Computed values

According to HSE, AlB2N3 (No. 156) (at a pressure of 5 GPa) has a computed smallest direct gap of 5.713 eV. At the HSE level, Cd2Zn4Se4STe (No. 1) shows a computed smallest direct gap of 2.144 eV. According to GGA-PBEsol, SbNO (Cc) has a computed smallest direct gap of 1.615 eV. At the HSE06+D3 level, Kr (No. 194) shows a computed smallest direct gap of 8.645 eV. In the lab, Kr (Fm-3m) shows a band gap of 11.6 eV (exciton series limit in absorption and reflection). At the HSE level, Sc2Hf2O7 (C2/m) shows a computed smallest direct gap of 6.277 eV. According to LC-ωPBE, RhGaBr6 (C2) has a computed smallest direct gap of 8.356 eV. According to vdW-DF3-opt2, In2Al2NP3 (C2) has a computed smallest direct gap of 0.535 eV. According to rev-vdW-DF2, CaB2S4 (No. 66) has a computed smallest direct gap of 2.210 eV. At the HSE level, K2CaIBr3 (Cm) (+1% uniaxial strain along [010]) shows a computed smallest direct gap of 4.671 eV. According to r²SCAN50, SrIn2I4 (No. 12) (-1.6% biaxial strain parallel to (010)) has a computed smallest direct gap of 4.991 eV. At the GGA-PBEsol level, GaVO4 (I-4) shows a computed smallest direct gap of 3.687 eV. At the r²SCAN level, Zr2SSe3 (No. 2) shows a computed smallest direct gap of 0.717 eV. At the DD-r²SCANH+SOC level, YAlCl6 (No. 5) shows a computed smallest direct gap of 7.981 eV. At the DD-RSH-CAM level, InAl2P3 (No. 44) (at a pressure of 3 GPa) shows a computed smallest direct gap of 2.340 eV. According to sX-LDA, B1 GaN (+2% axial strain along [001] at fixed cross-section) has a computed smallest direct gap of 3.221 eV. Experimentally, unstrained GaN (2H, P63mc) has a band gap of 3.39 eV (300 K). At the HISS level, ZrSn3SSe7 (No. 156) shows a computed smallest direct gap of 1.835 eV. At the HSE level, GaAl2BSb4 (Amm2) shows a computed smallest direct gap of 0.341 eV. According to HISS+SOC, Cd2TiSe2S2 (No. 42) (constrained to the Cd2SnSe2S2 lattice) has a computed smallest direct gap of 2.926 eV. According to HSE, CoAsS (No. 31) (shear strain of +3.6% between the [010] and [001] directions) has a computed smallest direct gap of 1.745 eV. According to HSE, Li3ScAs2 (No. 164) (constrained to the Li3YAs2 lattice) has a computed smallest direct gap of 1.468 eV. At the HSE level, FrInO2 (I-42d) shows a computed smallest direct gap of 3.098 eV. At the M05-2X level, InAl3P3Sb (No. 38) (constrained to the GaAl3P3Sb lattice) shows a computed smallest direct gap of 2.696 eV. According to r²SCAN, Al2Ge2O7 (No. 12) has a computed smallest direct gap of 4.542 eV. According to HSE, Na4SiCN4 (No. 12) has a computed smallest direct gap of 2.341 eV.